According to r2SCAN+rVV10, Cu2GdGe2 (space group I4/mmm) has a volume of 16.7 Å³/atom.
At the DFT (r2SCAN) level, Sr2CaCd (space group P4mm) shows a volume of 41.3 Å³/atom.
At the DFT (r2SCAN) level, La2GaSi2 (space group Immm) shows a volume of 23.8 Å³/atom.
According to DFT-PBE, BaAsBr (space group Pnma) has a volume of 31.8 Å³/atom.
According to r2SCANh, CoNa4O4 (space group P-42_1c) has a volume of 12.7 Å³/atom.
At the r2SCAN+rVV10 level, GaCsTe3 (space group P2_1/c) shows a volume of 39.2 Å³/atom.
According to r2SCAN+rVV10, BiMnTe2I (space group R3m) has a volume of 32.7 Å³/atom.
At the DFT-PBE level, rhombohedral potassium iodate shows a volume of 19.1 Å³/atom. In experiments on KIO3 (P1), the volume is 17.78 Å³/atom (diffraction).
According to DFT-PBE, rutile niobium(IV) oxide (space group P4_2/mnm) has a volume of 12.0 Å³/atom. Measurements on NbO2 (I41/a) find a volume of 11.68 Å³/atom (diffraction).
At the DFT (r2SCAN) level, Ni5Rb2Se5 (space group Pmmm) shows a volume of 21.1 Å³/atom.
According to DFT (r2SCAN), NbLuSr2O6 (space group P2_1/c) has a volume of 13.8 Å³/atom.
At the DFT-PBE level, Sn7Ni6Hf7 (space group Amm2) shows a volume of 19.5 Å³/atom.
According to DFT (r2SCAN), CoSr2O2Cl2 (space group I4/mmm) has a volume of 17.8 Å³/atom.
At the DFT (r2SCAN) level, ReNaRb2O5 (space group I4mm) shows a volume of 17.5 Å³/atom.
At the r2SCAN+rVV10 level, MnLiNaSe2 (space group P3m1) shows a volume of 21.3 Å³/atom.
At the DFT (r2SCAN) level, Si3O4Br2Cl2 (space group P1) (spin polarization neglected) shows a volume of 27.2 Å³/atom.
According to DFT-PBE, AlO2H (space group Pnnm) has a volume of 7.1 Å³/atom. Experimentally, AlO2H (Pnma) has a volume of 7.38 Å³/atom (diffraction).
According to r2SCAN+rVV10, Tl2Te5 (space group C2/m) has a volume of 35.0 Å³/atom.
According to DFT (r2SCAN), EuSeO3 (space group Pmn2_1) has a volume of 17.0 Å³/atom.
At the r2SCAN+rVV10 level, CaKrCl2 (space group R-3m) shows a volume of 32.0 Å³/atom.
At the DFT (r2SCAN) level, Ni5Sb (space group C2/m) shows a volume of 11.9 Å³/atom.
At the B3LYP level, Cd2VO7P (space group Cm) shows a volume of 13.7 Å³/atom.
According to hybrid DFT (HSE06), AlMg3CuS5 (space group P3m1) has a volume of 18.1 Å³/atom.
According to DFT (r2SCAN), ScGaB2O6 (space group R-3) has a volume of 9.3 Å³/atom.